Computed values

In experiments on SnSSe (alloy, P-3m1), the band gap is 1.59 eV (nanostructure, diffuse reflectance).
Q: What does RPBE+D3 give for Janus SnSSe (P3m1)?
A: The calculated widest gap near the Fermi level is 0.849 eV and the calculated gap between filled and empty levels is 0.849 eV.